Simulation summary

| compound | symmetry | case | theory | calculated Eg [eV] | observed |
|---|---|---|---|---|---|
| rhombohedral Rb2KAu3Bi2 | #166 | - | vdW-DF-cx | 1.0 | - |
| TaNO | C2/m | -4.5% uniaxial strain along [001] | vdW-DF-cx | 2.3 | unstrained TaNO (C2/m): optical gap = 2.15 eV (roughly, at an unstated temperature) |